* monoclinic Hf₃ZrS₄Te₄ (Cm): PBE+D3(BJ) average distance between S and its 3 nearest neighbours 2.541 angstrom
* trigonal Si₂CGe (P3m1): DFT-PBE cell length a 3.479 angstrom, c-axis length 11.82 angstrom
* TiCrCl6 (C2), sheet, 1 layer: rev-vdW-DF2 highest spin magnetic moment among all atomic sites 2.987 μ_B
* trigonal InGaAlAs₃ (P3m1), In_{Ga} (q = 0) center, 24-atom cell, μi = μi(pure element): PBE+D4 formation enthalpy 0.28 eV
* trigonal AlB₅N₆ (P31m): DFT-PBEsol enthalpy of formation -1.26 eV per atom
* δ-CsPbI3 (Pnma), (010) surface, 7.1 Å film: DFT-PBEsol surface energy σ 0.18 J m⁻²
* trigonal HfZrTiN₃ (P3m1), Ti_{Zr} (q = 0) center, 24-atom supercell: DFT-PBE DOS within ~0.4 eV of EF 0.359 states/eV per atom
* trigonal Ga₆PAs₅ (P3m1), Si_{As} center (site 1 of 5), 5% Si-doped: DFT-PBEsol cell length a 3.957 angstrom, c-axis length 19.61 angstrom, mean distance between the dopant and its 4 nearest neighbours 2.378 angstrom, per-atom volume change ΔV/V0 -0.206 %
* orthorhombic Ta₆CN₅ (Amm2): MACE-MPA-0 (machine-learned potential) (remark: without LO-TO splitting) highest-frequency Γ mode without LO–TO splitting 506 cm-1
* rhombohedral Al₂CS (112̄0) surface (R3m), 6.9 Å slab: DFT (LDA) calculated band gap Eg 1.04 eV
* Sn9Se16Cl2 (C2/m), middle pair: PBE+D3(BJ) (remark: doubtful: it relaxed to a cell whose proportions differ from the given one's by over 8%) defect–defect interaction energy (negative if attractive) -0.060 eV
* tetragonal VIr₃ (100) surface (I4/mmm), 3.8 Å slab: DFT-PBEsol average nearest-neighbor distance ⟨dNN⟩ 2.441 angstrom, vertical distance between the film's topmost and bottommost nuclei 1.734 angstrom, minimum distance between any two atoms 2.437 angstrom
* cubic Sr₂TiMnO₆ (Fm3̄m): DFT-PBE (remark: not the ground state) highest spin magnetic moment among all atomic sites 2.658 μ_B
* Hf2SSe2Te (P3m1), Br substituting for S, under +1.2% of biaxial strain in the (0001) plane (on the ordered crystal's own axes), 1 in 4: optB86b-vdW substitution energy E_sub 0.41 eV
* monoclinic Mg₂ZnCl₆ (C2/m), 2D sheet, 1-layer: DFT (LDA) cleaving energy 0.15 J m⁻²
* monoclinic Sc₃AlN₄ (010) surface (C2/m), 7.8 Å slab: DFT-PBE electron affinity χ 2.82 eV
* Bi3SbS6, neutral Bi vacancy (site 3 of 3) in a sheet, 30-atom cell: DFT-PBE (remark: doubtful) ionization energy 5.47 eV
* Co2Au2In3Al3 (Pm): DFT-PBE DOS within ~0.4 eV of EF 0.360 states/eV per atom
* Fe4AlGaO8 (F-43m): DFT-PBE (remark: doubtful: it includes the strain energy of another functional's geometry) enthalpy of formation -1.60 eV per atom
* InAl3O6 (R3), Pb substituting for Al (site 3 of 3), 1 in 12: DFT-PBEsol substitution energy E_sub 8.11 eV
* trigonal CdZn₂Se₃ (112̄0) surface (P3m1), 6.1 Å slab: HSE06@PBE calculated Eg^dir 2.767 eV
* fluorite CdF2 (Fm-3m): DFT-PBE V/N 13.8 Å³/atom; vs lab value: volume = 13.03 Å³/atom (diffraction)
* PdTa₂Se₅, Pd_{Se} (q = 0) center (next to 2 Pd and 2 Ta) in a sheet, 32-atom supercell: WC (remark: doubtful) work function φ 4.99 eV
* trigonal MgHg₂STe₂ (P3m1), Ga_{Mg} center, 1/4 substitution: MACE-MPA-0 (machine-learned potential) substitution energy E_sub 1.11 eV